Calculated properties

In experiments on CoF6K3 (phase not stated), the density is 3.11 g/cm³. CoF6K3 (Cmmm, orthorhombic) was studied in r²SCAN+U, where its mass density equals 2.91 g/cm3 and its energy relative to competing phases equals 28 meV atom⁻¹.
Li4MoO5 (P-1, triclinic) was studied in r2SCAN, where its mass density equals 3.85 g/cm3 and its atomization energy per atom equals 4.90 eV per atom.
Cu2LiP2Th (P-3m1, trigonal) was studied in r2SCAN, where its shear modulus G equals 51 GPa and its Young's modulus E equals 120 GPa.
BaSiTeO6 (P312) was studied in HSEsol, where its atomic volume equals 13.6 A^3/atom.
CoO6SrTe2 (P2_1/c, monoclinic) was studied in r²SCAN+U (remark: the magnetic order is undecided), where its maximum on-site magnetic moment equals 2.64 Bohr magnetons, its saturation magnetic polarisation J_s equals 0.24 T and its energy advantage of parallel spin alignment over the best alternative arrangement equals 0.0 meV per magnetic atom.
Within G₀W₀@r²SCAN, ottemannite S3Sn2 (start: r²SCAN) is found to have a lowest direct E_g^QP (G0W0 from r2SCAN) of 1.56 eV and an E_g,dir − E_g (G0W0 on r2SCAN) of 0.10 eV.
In experiments on InLiS2 (Pna21), the highest zone-centre phonon is 400.4 cm⁻¹ (single crystal, polarized infrared reflectivity fit). InLiS2 (Pm, monoclinic) was studied in r2SCAN (remark: without LO-TO splitting), where its top zone-centre optical mode equals 438 cm⁻¹.
Within r2SCAN, Cu5La2Zn12 (R-3m, rhombohedral) is found to have a magnetic moment per atom of 0.00 Bohr magnetons per atom.
YFe2AsN (Cmcm) was studied in r2SCAN, where its mass density equals 6.83 g/cm3, its energy relative to competing phases equals 27 meV atom⁻¹, its atomization energy per atom equals 5.02 eV per atom and its density of states at the Fermi energy equals 0.27 per eV per atom.
BrFeI5Th (P1, triclinic) was studied in r²SCAN+U+rVV10, where its mass density equals 5.29 g/cm3 and its energy relative to competing phases equals 36 meV atom⁻¹.
Within HSE06, Cs2Zn2W3O12 (R3) is found to have a calculated minimum direct band gap of 5.80 eV.
Nb7Cu (R-3m) was studied in r2SCAN, where its magnetic moment per atom equals 0.00 Bohr magnetons per atom.
Al2LuO6Y (Pmn2_1, orthorhombic) was studied in r2SCAN, where its atomic volume equals 10.1 A^3/atom.
NiO9P3 (P1, triclinic) was studied in r²SCAN fit to orders, Monte Carlo, where its Curie temperature from energy mapping equals 8 K.
N2RbTa (R-3m, rhombohedral) was studied in PBE, where its bulk modulus K equals 126 GPa.
Within HSE06, HfN2Zn (I-42d, tetragonal) is found to have a calculated VBM–CBM gap of 3.24 eV.